| compound | symmetry | case | theory | remark | result | experimental value |
|---|---|---|---|---|---|---|
| wolframite-type MgMoO<sub>4</sub> | - | (001) plane strained biaxially by -3.6%, remaining dimensions unchanged | HSE | - | computed band gap 3.98 eV | unstrained MgMoO4 (C2/m): band gap = 4.97 eV (single crystal, optical absorption edge) |
| RbNaZnO2 | I4mm | - | N12 | without LO-TO splitting | maximum zone-center phonon frequency (no LO-TO splitting) 752 1/cm | - |
| CaICl | C2/m, no. 12 | - | r2SCAN+rVV10 | doubtful | orientationally averaged effective hole mass (harmonic average) 1.045 m_0 | - |
| MgO | Fm-3m | - | QSGW | - | computed band gap 8.99 eV | band gap = 7.8 eV (magnesia) |
| CaTl<sub>2</sub>Cl<sub>4</sub> | C2/m, no. 12 | - | GGA-PBEsol | without LO-TO splitting | maximum zone-center phonon frequency (no LO-TO splitting) 236 1/cm | - |
| AgGaGeSe<sub>4</sub> | I-4, no. 82 | - | PET-OMat-S (machine-learned potential) | - | formation enthalpy -0.38 eV atom⁻¹ | - |
| CaLaS<sub>2</sub> | R-3m, no. 166 | lattice parameters set to CaYS<sub>2</sub> values | r²SCAN | - | resistivity ρ at 300 K 23.4 μΩ cm | - |
| LaMoN2 | P4/mmm | - | PET-OMat-S (machine-learned potential) | - | formation enthalpy -1.08 eV atom⁻¹ | - |
| BaAgGa | P4/nmm | - | HSE | - | DOS near E<sub>F</sub> (about ±0.2 eV) 0.560 states/eV per atom; arithmetic mean of the Voigt and Reuss shear moduli 9.18 GPa; VRH Young's modulus 23.68 GPa; elastic stiffness coefficient c<sub>11</sub> 51.44 GPa; elastic stiffness coefficient c<sub>12</sub> 9.18 GPa; elastic stiffness coefficient c<sub>13</sub> 17.03 GPa | - |
| GaSiCN | P3m1, no. 156 | - | PET-OMAD-S (machine-learned potential) | - | formation enthalpy -0.48 eV atom⁻¹ | - |
| Co3Pd | Immm | - | r²SCAN | - | DOS near E<sub>F</sub> (about ±0.4 eV) 0.780 states/eV per atom; spin polarization ratio near the Fermi energy -68.60 %; maximum spin magnetic moment on a single atom 2.082 μB | - |
| Pb<sub>4</sub>SeTe<sub>3</sub> | P4/mmm, no. 123 | (110)-plane biaxial strain: -1.5% | HSE | - | volume 32.4 Å³ per atom | - |